Calculated properties

| Crystal | Space group | Case | Theory | Remark | Result | expt. |
|---|---|---|---|---|---|---|
| LaICl2 | P21/m | - | r²SCAN+rVV10 | - | I quadrupolar coupling magnitude 136 MHz; maximum iodine nuclear quadrupole resonance (NQR) frequency 36.4 MHz | - |
| Ti2Pd9Sb | P4/mmm | - | r²SCAN | - | electron occupation of the 5p subshell per antimony atom 3.2; centre of gravity of the occupied Sb 5p states with respect to the Fermi energy -4.74 eV | - |
| Zr2BiSb | P63/mmc | - | r²SCAN+rVV10 | - | σ_abs/V for a small spherical nanoparticle in water at λ = 400–700 nm 13 μm²/μm³; σ_abs/V for a small spherical nanoparticle in water at λ = 700–1350 nm 5.5 μm²/μm³ | - |
| LaSc5In4 | P4/mmm | - | r²SCAN | - | Fermi-level DOS projected onto La 5d orbitals (per eV per La atom) 0.57; Fermi-level DOS projected onto La 4f orbitals (per eV per La atom) 0.11; Fermi-level DOS projected onto Sc 3d orbitals (per eV per Sc atom) 0.63; Fermi-level DOS projected onto In 5s orbitals (per eV per In atom) 0.021; Fermi-level DOS projected onto In 5p orbitals (per eV per In atom) 0.14 | - |
| Ca2PuN2 | R-3m | - | r²SCAN+rVV10 | - | magnetization M 0.00 μB per atom | - |
| ZrRu3B | Pm-3m | - | r²SCAN | - | ε′(633 nm) 17; ε_2 at 633 nm 13 | - |
| cubic vanadium carbide | - | - | r²SCAN | - | mean Bader effective charge Q_B of V 1.61 e; mean Bader effective charge Q_B of C -1.61 e | - |
| Mg7Ag2Ga | P3m1 | - | r²SCAN | - | bulk modulus 48 GPa | - |
| BaPdO2 | Cmcm | - | r²SCAN | - | Ba-site V_zz -4.71 ×10²¹ V/m²; EFG asymmetry parameter η at the Ba site 0.14; Ba quadrupolar coupling magnitude 26.9 MHz; maximum barium nuclear quadrupole resonance (NQR) frequency 13.5 MHz; O-site V_zz -8.78 ×10²¹ V/m²; EFG asymmetry parameter η at the O site 0.16 | - |
| KTl2In3Br6 | C2/m | - | HSE06 | - | calculated minimum direct energy gap 2.39 eV; calculated band-gap energy (incl. SOC) 2.26 eV; calculated direct band gap with SOC 2.27 eV | - |
| Y3Ru2Zn9 | Immm | - | r²SCAN | metallic, and in good metals electrons carry most of the heat | B/G 2.41; speed of longitudinal sound waves 4.47 km s⁻¹; transverse sound velocity 2.31 km s⁻¹; mean sound speed 2.58 km s⁻¹; Θ_D 297 K; minimum lattice thermal conductivity κ_min 0.76 W/mK | - |
| PmPdSb | F-43m | - | r²SCAN+rVV10 shifted to the HSE06 gap | 4f levels left out | n_∞ 3.92; ion-clamped dielectric constant 15.4; refractive index at 589 nm 4.34; direct-transition absorption onset at α = 1 × 10⁴ cm⁻¹ 1.39 eV; calculated offset of the absorption onset above the band gap 0.93 eV; direct-transition absorption onset at α = 10 × 10⁴ cm⁻¹ 1.47 eV | - |
| AgNi2O4 | R-3m | - | r²SCAN+U | - | mean Bader effective charge Q_B of Ag 0.93 e; mean Bader effective charge Q_B of Ni 1.44 e; mean Bader effective charge Q_B of O -0.95 e | - |
| LiMnHP2O7 | P-1 | - | r²SCAN+U | - | n-type DOS effective mass 0.56 m_0; effective density of states at the conduction band edge at room temperature 1e+19 cm^-3; energy of the next same-spin conduction band above the lowest conduction band 0.61 eV; effective mass of a hole (m*_h) 50 m_0; hole DOS mass m_dh 17 m_0; N_v at room temperature 1.7e+21 cm^-3 | - |
| Mn2FeB2 | P4/mbm | - | r²SCAN | - | logarithmic volume derivative of the magnetic moment 1.13; modulus of hydrostatic compression 226 GPa | - |
| Li2RaP2 | I4/mmm | - | r²SCAN shifted to the HSE06 gap | - | ordinary refractive index at 589 nm 3.04; c-axis refractive index at 589 nm 3.91 | - |
| CuAl | Pm-3m | - | r²SCAN | - | cell volume per atom 12.9 A^3/atom | CuAl (C2/m): volume 14.03 Å³/atom (diffraction) |
| Ta5Nb | Cmmm | - | r²SCAN | - | Fermi-level DOS projected onto Ta 5d orbitals (per eV per Ta atom) 1.09; Fermi-level DOS projected onto Nb 4d orbitals (per eV per Nb atom) 1.07 | - |
| LiUPuSe4 | Imma | - | r²SCAN+rVV10 | - | bare plasma frequency ω_pl 0.43 eV; v_F,rms 1.28 ×10⁵ m/s; ρ_0 × λ 410 ×10⁻¹⁶ Ω m²; ħω_p,min 0.39 eV; max. plasma freq. 0.49 eV; figure of merit ρλ along the optimal transport axis 393 ×10⁻¹⁶ Ω m² | - |
| IrCuGe4 | I4/mcm | 193Ir Mössbauer spectrum | r²SCAN | - | Ir Mössbauer isomer shift with respect to iridium metal -0.34 mm/s | - |
| La6Mg23C | Fm-3m | - | r²SCAN | - | D(E_F) 0.75 per eV per atom | - |
| BaAgAs | P-6m2 | - | HSE06 | - | calculated bandgap energy 0.33 eV | - |
| Ti2ZnGa | P4/mmm | - | r²SCAN | - | logarithmic volume derivative of the magnetic moment 0.83; modulus of hydrostatic compression 117 GPa | - |
| Cs2MgFe(CN)6 | Fm-3m | - | r²SCAN shifted to the HSE06 gap | - | n_∞ 1.74; ion-clamped dielectric constant 3.02; refractive index at 589 nm 1.77; Abbe number V_d 38; direct-transition absorption onset at α = 1 × 10⁴ cm⁻¹ 6.05 eV; calculated offset of the absorption onset above the band gap 0.23 eV | - |
| Ti2TlC MAX phase | - | - | r²SCAN | - | interband ε_2 at 0.5 eV 23; interband ε_2 at 0.75 eV 36; interband ε_2 at 1 eV 31; interband ε_2 at 1.25 eV 25; interband ε_2 at 1.5 eV 24; interband ε_2 at 2 eV 23 | - |
| Zr2Ni2Ag | P4/mbm | - | r²SCAN | - | nearest-neighbour spacing d(Ni–Ni) 2.51 Å; NN Zr–Ni separation 2.62 Å; NN Ni–Ag separation 2.80 Å | - |
| CsAgO | I4/mmm | - | r²SCAN+rVV10 | - | electron occupation of the 5p subshell per cesium atom 5.9; band center ε_5p − E_VBM of occupied Cs states -8.14 eV; electron occupation of the 4d subshell per silver atom 9.7; band center ε_4d − E_VBM of occupied Ag states -3.46 eV; electron occupation of the 2p subshell per oxygen atom 5.2; band center ε_2p − E_VBM of occupied O states -2.11 eV | - |
| Sr3Ru2O7 | Ccce | - | r²SCAN | - | magnetization M 0.33 μB per atom | - |
| Ti8C4Bi | C2/m | - | r²SCAN | - | reflectivity at 450 nm 43 %; reflectivity at 550 nm 41 %; reflectivity at 633 nm 47 %; reflectivity at 650 nm 47 % | - |
| Rb2SrMnI6 | R-3 | - | r²SCAN+U+rVV10 | - | energy above the convex hull 43 meV/atom; calculated density 4.17 g/cm^3; formation enthalpy with spin-orbit coupling -1.477 eV atom⁻¹ | - |
| Ca3Rh2Ge2 | Pbcm | - | r²SCAN | - | ρλ product along the least favorable axis 104 ×10⁻¹⁶ Ω m² | - |
| C7H7ClN2O3 | C2/c | - | r²SCAN+rVV10 | - | ΔE_f -0.32 eV atom⁻¹ | - |